Calculated properties

crystal & symmetry & system & experimental value & theory & remark & result \\
\hline
2H-silicon carbide & P6$_{3}$mc, No. 186 & -1.5% strain applied along the [11$\bar{2}$0] axis & unstrained SiC (3C, F-43m): smallest direct gap = 6.0 eV (298 K) & GW (G₀W₀@PBE) & - & theoretical minimum direct band gap 5.033 eV \\
WZrCuO$_{6}$ & P4$_{2}$nm, No. 102 & +2% biaxial strain parallel to (110) & - & LDA+U & - & largest on-site spin moment 0.774 μB \\
sulvanite copper tantalum sulfide & - & - & Cu3TaS4 (P-43m): refractive index = 2.45 (film, at 477 nm, optical interference fringes) & GGA-PBEsol & - & lowest zone-centre optic mode frequency (negative when imaginary) 87.39 cm^-1; ⟨ε$_{∞}$⟩ 6.388; n$_{avg}$ (long-wavelength limit, mean over directions) 2.527; optical anisotropy Δn (n$_{e}$ − n$_{o}$) 0.000 \\
thallium monotelluride (TlTe) & I4/mcm, No. 140 & -1% biaxial strain parallel to (100) & unstrained TlTe (tetragonal, I4/mcm): a = 12.94, c = 6.158 Å, density = 8.42 g/cm³ & GGA-PBE & - & lattice parameter c 6.138 angstrom; density ρ 8.131 g cm⁻³; average nearest-neighbor distance 3.284 angstrom; shortest bond length from Tl to its first coordination sphere 3.503 angstrom; maximum distance from Tl to its first-shell neighbors 3.825 angstrom; out-of-plane strain normal to (100) 1.068 % \\
TaFeCaPbO$_{6}$ & F$\bar{4}$3m, No. 216 & - & - & LAK & - & density of states within about 0.2 eV of the Fermi energy 0.604 states/eV per atom; spin polarisation of the electronic states near the Fermi level -42.51 %; largest on-site spin moment 2.007 μB \\
Ti$_{2}$ZrN$_{3}$ & I4/mmm, No. 139 & +2% (001) biaxial strain, out-of-plane dimension fixed & - & GGA-PBEsol & - & lowest zone-centre optic mode frequency (negative when imaginary) 184.7 cm^-1 \\
Al$_{2}$NP & R3m, No. 160 & -1.5% biaxial strain parallel to (0001) & - & DFT-LDA & without LO-TO splitting & highest optical phonon frequency at Γ 653 cm^-1 \\
ordered In$_{0.5}$Ga$_{0.5}$Te & P4/mmm, No. 123 & - & - & GGA-PBE & - & V/N 28.7 Å3/atom \\
beta-silicon nitride & - & relaxed from P63 & density = 3.2 g/cm³ (ceramic, hot-pressed, >95% Si3N4), a = 7.61, c = 2.92 Å (β) & GGA-PBE & - & density ρ 3.133 g cm⁻³; average nearest-neighbor distance 1.744 angstrom; unit cell dimension a 7.662 angstrom; lattice parameter c 2.925 angstrom; d$_{min}$(Si–any atom) 1.742 angstrom \\
ZnCdMg$_{2}$O$_{4}$ & P4/mmm, No. 123 & +3% (001) biaxial strain, out-of-plane dimension fixed & - & HSE06 hybrid DFT & - & theoretical minimum direct band gap 3.427 eV \\
AlTa & Cmmm, No. 65 & in the WAl lattice & - & revTPSS & - & density of states within about 0.2 eV of the Fermi energy 0.434 states/eV per atom; average v$_{F}$ 6.033 10⁵ m/s \\
In3Al4P3As4 & R3m & - & - & GGA-PBEsol & - & hole effective mass (harmonic mean over directions) 0.231 m₀ \\
CdS & R3m & - & CdS (greenockite, hexagonal, P63mc): density = 4.82 g/cm³ & GGA-PBE & - & density ρ 4.588 g cm⁻³; average nearest-neighbor distance 2.570 angstrom; unit cell dimension a 4.199 angstrom; lattice parameter c 82.19 angstrom; mean distance d$_{avg}$ of the 4 nearest atoms from the Cd site 2.570 angstrom \\
VMnP$_{2}$ & P$\bar{3}$m1, No. 164 & - & - & r2SCAN meta-GGA & - & magnetic moment per atom 0.49 μB per atom \\
ordered Ga$_{1.5}$Al$_{0.5}$O$_{3}$ & R3, No. 146 & +2% biaxial strain parallel to (0001) & Ga1.5Al0.5O3 (alloy, monoclinic beta, C2/m): band gap = 5.15 eV (film, XPS energy loss onset) & GW (G₀W₀@PBE) & - & theoretical E$_{g}$ 4.42 eV \\
MoWS$_{3}$Se & P3m1, No. 156 & -2% biaxial strain parallel to (0001) & - & PBE+D3(BJ) & - & theoretical E$_{g}$ 0.82 eV \\